Simulation summary

We ran r²SCAN-L on Co4PtNi (P6/mmm, No. 191) (remark: doubtful: it includes the strain energy of another functional's geometry) and found that its heat of formation is 0.0 eV atom⁻¹.
When AgScS2 (I-42d, No. 122) is calculated with SCAN (remark: doubtful: it includes the strain energy of another functional's geometry), the heat of formation is -1.3 eV atom⁻¹.
When LaYCd6 (P4/mmm) (3 + 3 superlattice) is calculated with DFT (PBEsol), the heat of formation is -0.3 eV atom⁻¹.
When GeSeS (Pc, No. 7) (1 + 1 superlattice) is calculated with MACE-MPA-0+D3(BJ) (machine-learned potential), the heat of formation is -0.3 eV atom⁻¹.
When NaLiPbGeBr3Cl3 (R3, No. 146) (1 + 1 superlattice) is calculated with r2SCAN meta-GGA, the heat of formation is -1.4 eV atom⁻¹.
When ordered ZrSi0.5Ge1.5 (Amm2, No. 38) is calculated with SCAN (remark: doubtful: it includes the strain energy of another functional's geometry), the heat of formation is -0.4 eV atom⁻¹.
When NbVC2 (P4/mmm, No. 123) (1 + 1 superlattice) is calculated with DFT-LDA, the heat of formation is -0.5 eV atom⁻¹.
When AlGaS2Te (Imm2, No. 44) (1 + 1 superlattice) is calculated with r2SCAN meta-GGA, the heat of formation is -0.9 eV atom⁻¹.
When HfNb2N (P4/nmm, No. 129) is calculated with r2SCAN meta-GGA, the heat of formation is -0.9 eV atom⁻¹.
When Sc2BiSb (P3m1, No. 156) (2 + 2 superlattice) is calculated with DFT (PBEsol), the heat of formation is -0.9 eV atom⁻¹.
We ran vdW-DF-C09 on KFeO3 (Pm-3m, No. 221) (remark: doubtful: it includes the strain energy of another functional's geometry) and found that its heat of formation is -1.4 eV atom⁻¹.
When SrCu2O2 (I4_1/amd, No. 141) is calculated with r2SCAN meta-GGA, the heat of formation is -1.5 eV atom⁻¹.
We ran SCAN on Cs2MoI6 (P-3m1) (remark: doubtful: it includes the strain energy of another functional's geometry) and found that its heat of formation is -1.1 eV atom⁻¹.
When Sc2IrNi (Fm-3m, No. 225) is calculated with mBEEF (remark: doubtful: it includes the strain energy of another functional's geometry), the heat of formation is -0.8 eV atom⁻¹.
We ran HSE06 hybrid DFT on HfTaTe2Se2 (Cm) (remark: doubtful: it includes the strain energy of another functional's geometry) and found that its heat of formation is -0.9 eV atom⁻¹.
We ran DFT-LDA on CrP (P6_3/mmc, No. 194) and found that its heat of formation is -0.6 eV atom⁻¹. In the lab, CrP (Pnma) shows a formation enthalpy of -124.2 kJ/mol, or -0.6434 eV/atom (298.15 K, chemical vapour transport equilibria).
When ordered MgS0.5Te0.5 (I-42d, No. 122) is calculated with PET-MAD-S 1.6 (machine-learned potential), the heat of formation is -1.4 eV atom⁻¹.
We ran r2SCAN meta-GGA on SnGeSTe (R3m, No. 160) and found that its heat of formation is -0.2 eV atom⁻¹.
When MoCoNi3 (Cm, No. 8) is calculated with MACE-MPA-0 (machine-learned potential), the heat of formation is 0.0 eV atom⁻¹.
When Pd6CuAuIn2 (P-1) (2 + 2 superlattice) is calculated with r2SCAN meta-GGA, the heat of formation is -0.4 eV atom⁻¹.
When CuAgSc2S4 (I-4, No. 82) (1 + 1 superlattice) is calculated with rSCAN (remark: doubtful: it includes the strain energy of another functional's geometry), the heat of formation is -1.3 eV atom⁻¹.
We ran DFT-LDA on Co2PtCu3 (Amm2, No. 38) (remark: doubtful: it includes the strain energy of another functional's geometry) and found that its heat of formation is 0.1 eV atom⁻¹.
When Ni4In3Sn3 (P2/m) (1 + 1 superlattice) is calculated with PET-OMat-S (machine-learned potential), the heat of formation is -0.1 eV atom⁻¹.
We ran DFT (PBEsol) on VCoSi2 (P4/nmm, No. 129) and found that its heat of formation is -0.5 eV atom⁻¹.
When Ba4Mg3Cd (Im-3m) is calculated with mBEEF (remark: doubtful: it includes the strain energy of another functional's geometry), the heat of formation is -0.1 eV atom⁻¹.
When Mg2Ag3In (P-3m1) is calculated with r²SCAN+SOC (remark: doubtful: it includes the strain energy of another functional's geometry), the heat of formation is -0.2 eV atom⁻¹.
When HfFeIr2Co2Ga2 (P-4m2, No. 115) is calculated with r²SCAN-L (remark: doubtful: it includes the strain energy of another functional's geometry), the heat of formation is -0.4 eV atom⁻¹.
We ran MS2 on trigonal BaSi2 (P-3m1) (remark: doubtful: it includes the strain energy of another functional's geometry) and found that its heat of formation is -0.3 eV atom⁻¹. Experimentally, BaSi2 (Pnma) has a formation enthalpy of -140 kJ/mol (powder, Knudsen effusion vapour pressures).
When Ca2GeSiN4 (I-4, No. 82) is calculated with RPA@r²SCAN, the heat of formation is -1.0 eV atom⁻¹.
We ran RPA@r²SCAN on In2Se2TeS (Cm, No. 8) (1 + 1 superlattice) and found that its heat of formation is -0.4 eV atom⁻¹.
When ordered AlP0.5Sb0.5 (R-3m, No. 166) is calculated with WC (remark: doubtful: it includes the strain energy of another functional's geometry), the heat of formation is -0.2 eV atom⁻¹.
We ran DFT-LDA on Ga4TeSeS2 (P3m1, No. 156) (3 + 3 superlattice) (remark: doubtful: it includes the strain energy of another functional's geometry) and found that its heat of formation is -0.5 eV atom⁻¹.